compound  symmetry  case  method  remark  result  experiment
Cs₂AgSb  Cmcm  -  GAM  -  hole effective mass mh* harmonically averaged over directions 1.586 mₑ; VRH shear modulus G 4.18 GPa; VRH Young's modulus 11.14 GPa; highest Gamma-point phonon wavenumber of the calculated cell 150.2 1/cm; Poisson's ratio from the Hill-averaged bulk and shear moduli 0.332; longitudinal wave speed cL in a polycrystal 1.963 km/s  -
AgRhSnS₄  Imma  -  PET-OMAD-S (machine-learned potential)  -  average volume per atom 19.8 Å3/atom  -
AlAsO₄ (aluminium arsenate)  F4̄3m  -  DFT-PBEsol  -  Poisson's ratio from the Hill-averaged bulk and shear moduli 0.367; longitudinal wave speed cL in a polycrystal 8.058 km/s; transverse sound velocity vt of the polycrystalline aggregate 3.698 km/s; θD^el 456.4 K  -
Hg₂SSe  I4₁/amd  at 2 GPa  SevenNet-l3i5 (machine-learned potential)  -  lowest optical phonon frequency at Γ (imaginary shown as negative) 33.78 1/cm  -
Cd4Zn3S6Se  R3m  -  r2SCAN+rVV10+SOC  doubtful: it includes the strain energy of another functional's geometry  ΔEf -0.85 eV per atom  -
SrMg2SbBi  P3m1  -  DFT-r2SCAN  -  hole effective mass mh* harmonically averaged over directions 0.220 mₑ; VRH shear modulus G 27.33 GPa; VRH Young's modulus 66.61 GPa; elastic constant C11 78.36 GPa; elastic constant C12 23.95 GPa  -
palladium cobalt oxide delafossite  -  -  DFT-r2SCAN  -  electronic DOS in a window of about ±0.2 eV centered on the Fermi energy 0.122 states/eV per atom; Drude ħω_p (rms average over x, y and z) 3.775 eV; ωp (basal plane) 4.619 eV; direction-averaged ρλ 23.24 10⁻¹⁶ Ω m²; product of resistivity and electron mean free path in the ab plane 15.52 10⁻¹⁶ Ω m²  plasma energy 4.09 eV (single crystal, in the basal plane, Drude fit to the optical conductivity)
RbK₂LaBr₆  R3  -  MACE-MPA-0 (machine-learned potential)  -  average volume per atom 43.6 Å3/atom  -
In₅P₃As₂  I4̄m2  -  PET-OMat-S (machine-learned potential)  -  bulk elastic modulus 53 GPa  -
Sr₂CaO₃  P3̄m1  -  DFT-HSE06  -  theoretical electronic band gap 4.87 eV  -
VCu3  Pm-3m  -  DFT (LDA)  -  average volume per atom 11.8 Å3/atom  -
Sr₂IrH₅  I4mm  +3.6% uniaxial strain along [001]  mBEEF  -  strain-induced change in total energy 4.547 meV per atom; longitudinal stress in uniaxial tension (+) or compression (−) 3.057 GPa  -
Al4SiC4  P63mc  -  PBE0  without LO-TO splitting  top zone-centre optical mode 930 1/cm  -
TaMo₄  I4/m  +2.4% biaxial strain in the (001) plane  DFT-r2SCAN  -  strain perpendicular to the (001) plane -1.512 %  -
B2 rhodium aluminide  Pm3̄m  -  PBEsol+DMFT  -  largest persistent d-electron local moment in the paramagnet 0.036 μ_B; highest instantaneous on-site magnetic moment of the d electrons 1.120 μ_B; quasiparticle mass renormalization 1.068  -
InGaAlSb₃  Cm  -  DFT (LDA)  -  hole effective mass mh* harmonically averaged over directions 0.063 mₑ  -
SnCd₅Se₅Te  P3m1  -  DFT-r2SCAN  -  electronic DOS in a window of about ±0.4 eV centered on the Fermi energy 0.128 states/eV per atom  -
TaO  R-3m  -  TM  -  average volume per atom 11.0 Å3/atom  TaO (Fm-3m): volume 10.50 Å³/atom (diffraction)
MgCdZn₂Te₄  Amm2  -  DFT-r2SCAN  -  mass density 4.877 g/cm^3; average nearest-neighbor distance 2.692 Å; lattice parameter a 4.477 Å; cell parameter along the b axis 10.69 Å; lattice parameter c 11.07 Å; average distance from the Te site to its 4 nearest neighbors 2.740 Å  -
Zn3PBrI2  Pm  -  MACE-MPA-0+D3(BJ) (machine-learned potential)  without LO-TO splitting  top zone-centre optical mode 340 1/cm  -
GaAlTe₂Se  Cm  -  DFT (LDA)  -  electronic DOS in a window of about ±0.4 eV centered on the Fermi energy 0.118 states/eV per atom  -
CsAlSbH  R3m  on the lattice of RbAlSbH  DFT-PBEsol  -  lowest optical phonon frequency at Γ (imaginary shown as negative) 73.49 1/cm  -
Be₃CdS₂Se₂  R3m  -  SevenNet-l3i5 (machine-learned potential)  without LO-TO splitting  top zone-centre optical mode 636 1/cm  -
Li₂ZnGeSe₄  I4̄2m  -  evGW@r2SCAN  -  theoretical electronic band gap 3.19 eV  Li2ZnGeSe4 (Pc): band gap 2.5 eV (powder, diffuse reflectance)
Mg₃RhCu₂  P4/mmm  -  DFT-r2SCAN  -  room-temperature resistivity 6.7 μΩ cm  -
Al5N2PSbAs  Cm  -  DFT-PBEsol  doubtful: the cells may differ in a second way, such as a distortion that only some of them made, so their differences needn't come from the stated change  electronic DOS in a window of about ±0.2 eV centered on the Fermi energy 0.164 states/eV per atom  -
KNa₂VO₄  I4̄2m  at 2.5 GPa  LDA+U  -  average volume per atom 13.4 Å3/atom  -
Na2TlNbO4  I-42m  -2% biaxial strain in the (001) plane  MACE-MPA-0 (machine-learned potential)  doubtful: it relaxed to a cell whose proportions differ from the given one's by over 8%  strain-induced change in total energy 0.592 meV per atom; half-trace of the in-plane stress tensor (compression negative) -0.378 GPa  -
CdHg₂ZnTe₄  P4̄m2  -2% biaxial strain in the (110) plane  DFT-PBEsol  -  strain-induced change in total energy 3.533 meV per atom; half-trace of the in-plane stress tensor (compression negative) -0.910 GPa  -
M'-type yttrium orthotantalate  -  +2% biaxial strain in the (100) plane  DFT-PBEsol  -  strain-induced change in total energy 7.906 meV per atom; half-trace of the in-plane stress tensor (compression negative) 5.052 GPa  -
W₈Pd  I4/mmm  -  HISS  -  electronic DOS in a window of about ±0.2 eV centered on the Fermi energy 0.487 states/eV per atom  -
V₄Au₂CN  P3̄m1  -  PET-OMAD-S (machine-learned potential)  -  average volume per atom 12.0 Å3/atom  -